Calculated properties

crystal  symmetry  system  method  remark  result  experiment
ReTiS$_{2}$Se$_{2}$  -  atomically thin sheet  WC  -  N(E) within ~0.2 eV of E$_{F}$ 0.340 states/eV per atom  -
silicon-II  -  -  LDA  doubtful: it includes the strain energy of another functional's geometry  total-energy difference E − E_Cmcm 109.8 meV/atom  -
Sr2ZrHfO6  P4/mmm  -  PBE  -  V/N 14.4 Å³/atom  -
InGaO3  R3c  -  SevenNet-l3i5 (machine-learned potential)  -  V/N 11.5 Å³/atom  InGaO3 (P63/mmc): volume 11.42 Å³/atom (diffraction)